rev-vdW-DF2 run on dipotassium tetracyanozincate (Fd-3m, #227) finished: formation energy = -0.16 eV/atom [observed: formation enthalpy = -100 kJ/mol, or -0.09422 eV/atom (298 K)]
SCAN run on hexagonal Pd2Ge (P-62m) finished: lattice constant a = 6.611 Å, lattice constant c = 3.522 Å [observed: a = 6.712, c = 3.408 Å (Fe2P type)]
r2SCAN run on hcp scandium (P6_3/mmc, #194) finished: bulk modulus = 57 GPa [observed: bulk modulus = 58.4 GPa (hcp, 298 K)]
r2SCAN+rVV10 with independent particles and G0W0's gap, at long wavelengths run on α-caesium chloride, structure relaxed with r2SCAN+rVV10 finished: refractive index = 1.61, birefringence = 0.000 [observed: refractive index = 1.64 (cubic, single crystal, at 589 nm, 298 K)]
PBEsol run on NdGaO3 (Pnma) finished: volume = 11.5 Å³/atom [observed: volume = 11.44 Å³/atom (diffraction)]
HSEsol run on EuIG (Ia-3d, #230) finished: calculated band gap = 2.79 eV
RPBE run on perrhenic anhydride (P2_12_12_1, #19) (remark: it relaxed far from the starting structure) finished: formation energy = -1.50 eV/atom [observed: formation enthalpy = -1250 kJ/mol (298 K)]
revTPSS run on Ba2ZnV2O8 (P2_1/c, #14) finished: lattice constant a = 7.946 Å, lattice constant b = 16.187 Å, lattice constant c = 6.175 Å, cell angle β = 90.35 degrees
r2SCAN+D3 run on CoGa3 (P42/mnm) finished: spin moment of Co = 0.00 μB
r2SCAN0 run on cubic ferrous disulfide finished: spin moment of Fe = 0.00 μB
LC-ωPBE run on BaAg2SnS4 (I222), on the r2SCAN structure finished: calculated band gap = 6.10 eV [observed: band gap = 1.88 eV (orthorhombic, single crystal)]
LDA run on sodium bromate (P2_13, #198) finished: static dielectric constant = 6.5 [observed: static permittivity = 5.7 (298 K, unclamped, at 1 kHz)]
r2SCAN0 run on Cs2Cd3Te4 (Ibam) finished: volume = 39.2 Å³/atom [observed: volume = 37.08 Å³/atom (diffraction)]
r2SCAN run on Co3O4 (Fd-3m) finished: volume = 9.3 Å³/atom [observed: volume = 9.43 Å³/atom (296 K, diffraction)]
r2SCAN+rVV10 run on BiSbTeSe2 (R3m, #160) finished: calculated band gap = 0.58 eV [observed: BiSbTeSe2 (tetradymite solid solution, R-3m): band gap = 0.3 eV (77 K, scanning tunneling spectroscopy)]
rev-vdW-DF2 run on Rb3Ta2AsS11 (Cc, #9) finished: formation energy = -0.91 eV/atom
r2SCANh run on Ba3InS4Cl (I4/mcm, #140) finished: lattice constant a = 8.402 Å, lattice constant c = 14.472 Å [observed: a = 8.361, c = 14.381 Å (296 K, diffraction)]
HSE06+D3 run on vulcanite cupric telluride (Pmmn, #59) finished: lattice constant a = 3.026 Å, lattice constant b = 4.043 Å, lattice constant c = 6.697 Å [observed: a = 3.15 Å (powder X-ray diffraction, on the paper's own axes)]
revPBE run on CeRu2Si2 (I4/mmm) (remark: in its own antiferromagnetic order) finished: magnetic moment = 0.00 μB/atom
HSEsol run on perchlorate of potash (Pnma, #62) finished: electronic permittivity = 2.14
revPBE+D3 run on beta-triniobium octabromide finished: lattice constant a = 7.030 Å, lattice constant c = 37.907 Å [observed: a = 7.08, c = 38.975 Å (β)]
MS2 run on thallous selenate (Pnma, #62) (remark: it relaxed far from the starting structure) finished: formation energy = -0.81 eV/atom [observed: formation enthalpy = -151 kcal/mol (298 K)]
PBE+D3 run on hedenbergite (CaFeSi2O6) finished: static dielectric constant = 24.1 [observed: static permittivity = 8.99 (hedenbergite, diopside type)]
OFR2 run on triiron aluminide (Fm-3m, #225) finished: lattice constant a = 5.687 Å [observed: a = 5.78 Å (face-centred cubic)]